First-principles data

We ran PET-OMat-S (machine-learned potential) on TaVMo8Ge3Si3 (space group C2) and found that its Voigt–Reuss–Hill shear modulus is 109.2 GPa, its polycrystalline Young's modulus (Hill) is 280.3 GPa, its highest zone-center phonon frequency of the computed cell is 412.7 1/cm, its V2Mo8Ge3Si3–Ta2Mo8Ge3Si3 mixing energy (C2 endmembers as reference) is -2.352 meV per atom, its ν_H is 0.283 and its longitudinal acoustic velocity (polycrystalline average) is 6.291 km s⁻¹.
We ran GGA-PBE on the (11-20) In2PBi surface (space group R3m) (6.6 Å thick) and found that its calculated E_gap is 0.4 eV.
When the (11-20) CoCuSi4 surface (space group R-3m) (5.8 Å thick) is calculated with GGA-PBEsol, the surface energy γ is 1.5 J/m².
We ran GGA-PBE on InGaSc2O6 (space group R3) (remark: doubtful) and found that its harmonic average of the effective mass of holes over crystal directions is 1.439 m₀.
When Ni substituting for Ir in Ti2Ru2IrRhAl2 (space group I4mm) (1 in 4) is calculated with PET-OMat-S (machine-learned potential), the substitutional energy is 1.0 eV.
We ran SevenNet-0 (machine-learned potential) on In8SeS5 (space group P2/m) (remark: doubtful: it relaxed to a cell whose proportions differ from the given one's by over 8%) and found that its formation energy is -0.4 eV atom⁻¹.
We ran LDA on a (100) film of TiSi (about 7 Å thick, with V for the outermost Ti) and found that its work function φ is 4.4 eV.
We ran LDA on Cd at the Li position in LiZrSiP (space group P4/nmm) (1/8 substitution) and found that its a is 3.552 Å, its c lattice constant is 9.668 Å, its doped-site bond distance d_avg, averaged over the 8 nearest neighbours is 2.563 Å and its per-atom volume change ΔV/V_0 is 1.610 %.
When the (110) zincblende InN surface (8.8 Å thick) is calculated with revPBE+D3(BJ) (remark: doubtful: it includes the strain energy of another functional's geometry), the surface energy γ is 1.7 J/m².
When a sheet of WS2 (space group P63/mmc) (3 layers) is calculated with PBE+D3(BJ), the ⟨d_NN⟩ is 2.409 Å, the vertical height h between the lowest and highest atoms is 15.31 Å and the average spacing between neighboring layers is 6.081 Å.
When Al4N3F3 (space group C2) is calculated with GGA-PBE, the harmonic average of the effective mass of holes over crystal directions is 1.976 m₀, the Voigt–Reuss–Hill shear modulus is 84.61 GPa, the polycrystalline Young's modulus (Hill) is 211.0 GPa, the ν_H is 0.247 and the longitudinal acoustic velocity (polycrystalline average) is 8.572 km s⁻¹.
We ran r²SCAN+rVV10 on the (100) Cu2Sb-type Fe2As surface (9.2 Å thick) and found that its calculated E_gap is 0.0 eV. As measured, bulk Fe2As (P4/nmm) has a band gap of 0 eV (metallic, no gap).
When the (111) Mg3Sc surface (space group Pm-3m) (5.2 Å thick) is calculated with revPBE, the work function φ is 3.7 eV.
When the (11-20) Ca2NH surface (space group P-3m1) (3.5 Å thick) is calculated with MACE-MPA-0 (machine-learned potential), the surface energy γ is 0.7 J/m².
When a neutral Pt vacancy in Pt (relative to the pure elements, supercell of 27 atoms) is calculated with GFN1-xTB (tight binding), the formation energy is -0.3 eV. When Pt (fcc, Fm-3m) is measured, the vacancy formation energy is 1.51 eV (monovacancy, quenching).
When As at the Si position in HfPdSi (space group Pnma) (25% As substitution) is calculated with GGA-PBEsol, the a is 6.530 Å, the unit-cell parameter b is 3.875 Å, the c lattice constant is 7.551 Å, the doped-site bond distance d_avg, averaged over the 9 nearest neighbours is 2.684 Å and the per-atom volume change ΔV/V_0 is 1.200 %.
We ran HSE on an isolated sheet of GeBr2 and found that its calculated E_gap is 3.2 eV.
We ran LDA on Si at the As position in Ga4N3As (space group P3m1) (1/4 substitution) and found that its a is 3.291 Å, its c lattice constant is 11.30 Å, its doped-site bond distance d_avg, averaged over the 4 nearest neighbours is 2.291 Å and its per-atom volume change ΔV/V_0 is -1.093 %.
When the (100) surface of rutile-type ZrO2 (space group P42/mnm) (9.8 Å film) is calculated with HSE06@PBE, the ionisation energy is 8.8 eV.
When Pb at the Ga position (6-fold site) in GaAlO3 (space group R3) (1/8 substitution) is calculated with mBJ, the net spin magnetisation per cell is 1 μB and the maximum site-projected spin moment is 0.256 μB.
When a neutral Mg vacancy (site 1 of 2) in Mg3B2O6 (space group Pnnm) (44-atom cell, from the pure elements) is calculated with GGA-PBE (remark: doubtful: it includes the strain energy of another functional's geometry), the formation energy is 9.3 eV.
We ran PET-OMat-S (machine-learned potential) on W2CrN3 (space group P1) and found that its volume per atom is 10 Å³/atom.
When HfTa2C3 (space group P-3m1) is calculated with GGA-PBEsol, the a is 3.177 Å, the c lattice constant is 7.779 Å, the mass per unit volume is 14.08 g/cc, the ⟨d_NN⟩ is 2.238 Å and the minimum nearest-neighbour distance is 2.228 Å.
We ran MACE-MPA-0+D3(BJ) (machine-learned potential) on In2Al3Ga5N10 (space group Pm) and found that its shear sound speed (polycrystalline) is 4.247 km s⁻¹ and its Debye temperature derived from elastic moduli is 658.9 K.
We ran GGA-PBEsol on CdHgTeSe (space group R3m) and found that its volume per atom is 32 Å³/atom.
We ran GGA-PBEsol on neutral antisite As on the Ga sublattice in La2GaAl2As (space group Imm2) (relative to the pure elements, supercell of 30 atoms) and found that its formation energy is -0.2 eV.
We ran GGA-PBEsol on the (0001) surface of Ge (space group P63/mmc) (17.4 Å film) and found that its density of electronic states g(E) within roughly 0.2 eV on either side of the Fermi level is 0.378 states/eV per atom.
When neutral antisite Hg on the Zn sublattice (site 2 of 2) in CdHg3Zn2Te6 (space group P1) (24 atoms/cell) is calculated with PBEsol+D3, the calculated energy gap between occupied and unoccupied states is 0.132 eV.
We ran HSE on the (11-20) NaCuCl2 surface (space group P3m1) (8.1 Å thick) and found that its calculated E_g^dir is 3.755 eV.
We ran GGA-PBE on InGa2Al3As3P3 (space group P1) (remark: doubtful: it includes the strain energy of another functional's geometry) and found that its InGa2Al3As6–InGa2Al3P6 mixing energy (P1 endmembers as reference) is 7.656 meV per atom.
We ran optB88-vdW on the (110) LiRuGa2 surface (space group Fm-3m) (8.6 Å thick) and found that its density of electronic states g(E) within roughly 0.2 eV on either side of the Fermi level is 0.389 states/eV per atom.
We ran HSE06@PBE on the (110) zincblende BP surface (11.3 Å thick) and found that its E_vac − E_CBM is 4.9 eV.